Q: What does r2SCAN+rVV10 give for Ca4Mg5Rh2O4 in I4/mmm?
A: The bulk modulus is 88 GPa.

Q: What does r2SCAN+D4 give for GeI2 in P-3m1?
A: The density is 4.97 g/cm^3 and the formation energy with respect to competing phases is -26 meV/atom.

Task: estimate the r2SCAN+rVV10 result for Sr₉Bi₂Te₆ (011) in P1̄, no. 2 (remark: may be polar).
Answer: surface formation energy 0.79 J/m^2

Task: estimate the r2SCAN, from the Fermi surface result for Co₄GaAl₃ in Im3̄m, no. 229.
Answer: average plasma frequency 4.25 eV

In the lab, PbO2 (tetragonal, P42/mnm) shows a formation enthalpy of -277.4 kJ/mol (298 K).
Q: What does DFT (r2SCAN) give for PbO2 in P2/m?
A: The E_form is -0.89 eV per atom.

Q: What does DD-RSH-CAM give for TbAgSe₂ in Pnma, no. 62 (remark: 4f levels left out)?
A: The calculated DD-RSH-CAM direct–fundamental gap difference E_g,dir − E_g is 0.02 eV.

Q: What does r2SCAN+rVV10 give for Mg₈Hg₃NbTe₁₂ in P1, no. 1?
A: The bulk modulus is 39 GPa.

In the lab, V2O5 (Pmmn) shows an optical gap of 2.31 eV (powder, diffuse reflectance).
Q: What does DFT (r2SCAN) give for V₂O₅ in Pnma, no. 62?
A: The calculated bandgap is 2.38 eV.

Task: estimate the DFT (r2SCAN) result for a neutral vacant N site in Hf₂₀Nb₆N₂₇ in Fm3̄m, no. 225 (N-rich growth conditions).
Answer: E_form -0.39 eV

Q: What does the study of adsorption in HSE06 (starting from r2SCAN's structures) give for the (001) surface of Cu3Al in Pmmn?
A: The HSE06 ΔE_ads(H) is -0.34 eV, the CO adsorption energy (HSE06) is -0.59 eV and the ΔE_ads(H) − ΔE_ads(CO) (HSE06) is 0.25 eV.

Task: estimate the DD-RSH-CAM with spin-orbit coupling result for AgMg₂InS₄ in Cm, no. 8.
Answer: calculated bandgap 2.51 eV

Task: estimate the DFT (PBEsol) result for Li₄Mn₃Si₂ in Pm, no. 6 (remark: the magnetic order is undecided).
Answer: highest magnetic moment on any atom 2.44 Bohr magnetons, saturation magnetic polarisation J_s 0.00 T and magnitude of the spin polarisation P at the Fermi energy 0.00 %

Experiment gives Nb3Ir (Pm-3n) a volume of 16.92 Å³/atom (diffraction).
Q: What does revTPSS give for Nb3Ir in Pm-3n?
A: The volume per atom is 16.8 Å^3/atom.

Q: What does DFT (PBEsol) give for Y₂Mg₁₁Si in P4/nmm, no. 129?
A: The density is 2.46 g/cm^3, the formation energy with respect to competing phases is 72 meV/atom and the N(E_F) is 0.57 per eV per atom.

Experiment gives BaNiO2 (Cmcm) a volume of 15.66 Å³/atom (diffraction).
Task: estimate the r2SCAN+rVV10 result for BaNiO₂ in Pnma, no. 62.
Answer: volume per atom 15.3 Å^3/atom

Q: What does DFT (r2SCAN) give for NiGaSb in F4̄3m, no. 216?
A: The bulk modulus is 105 GPa.

Task: estimate the DFT (r2SCAN) result for HfNbO₄ (211̄) in P2₁/c, no. 14 (remark: on (21−1), N next to Hf, H to O).
Answer: r2SCAN activation energy for dissociation of adsorbed NH₃ 0.41 eV, r²SCAN transition state energy for dissociative chemisorption of NH₃ -0.91 eV and r²SCAN co-adsorption energy of adjacent NH₃ fragments -1.02 eV

Task: estimate the r2SCAN+rVV10 result for Hg₄CdTe₅ in I4̄, no. 82.
Answer: E_form -0.23 eV per atom

Task: estimate the DFT (r2SCAN) result for UZr₂C₃ in C2/m, no. 12.
Answer: volume per atom 13.8 Å^3/atom

Q: What does an optimally tuned hybrid (PBE-based) give for B₄AsP₃ in I4̄2m, no. 121?
A: The tuned short-range Hartree–Fock exchange fraction is 22.3 % and the spread Ω of the Wannier function used in the optimal tuning is 2.73 Å².

Q: What does DFT (r2SCAN) give for Ti₂NbAu₂B₄ in P2₁/m, no. 11?
A: The volume per atom is 11.8 Å^3/atom.

Q: What does G0W0@r2SCAN give for PtSiS in P213 (start: r²SCAN)?
A: The min. E_g^dir (G0W0, r2SCAN start) is 2.22 eV and the ΔE_g (direct minus fundamental, G0W0 from r²SCAN) is 0.24 eV.

Task: estimate the r2SCAN+rVV10 result for NaLi5MgTe4 in Cmcm.
Answer: calculated bandgap 2.87 eV

Task: estimate the DFT (r2SCAN) result for Zr₂Co₂Ga₃Al₇ in I4mm, no. 107.
Answer: density 5.18 g/cm^3, formation energy with respect to competing phases 46 meV/atom, cohesive energy E_c 4.35 eV per atom and N(E_F) 0.35 per eV per atom